monoclinic ordered Zr$_{0.5}$Ti$_{0.5}$O$_2$ [Cm], uniaxially strained by -1.6% along [010]; GGA-PBEsol; computed E$_{gap}$ 3.15 eV; vs expt.: unstrained Zr0.5Ti0.5O2 (alloy, Pbcn): band gap = 3.65 eV (diffuse reflectance at room temperature)
B4SbP3 [P-43m], +1% biaxial strain in the (110) plane; GGA-PBE; computed E$_{gap}$ 0.83 eV
HfSn3S7Se [Pm], +2% uniaxial strain along [100]; r2SCAN+rVV10 (remark: doubtful: the gap is so narrow that the bands may be crossed or inverted); computed E$_{gap}$ 0.14 eV
monoclinic Pb$_2$P$_2$O$_7$ [P2$_1$/c], +4.5% equibiaxial strain in (001); GGA-PBEsol; computed E$_{gap}$ 3.85 eV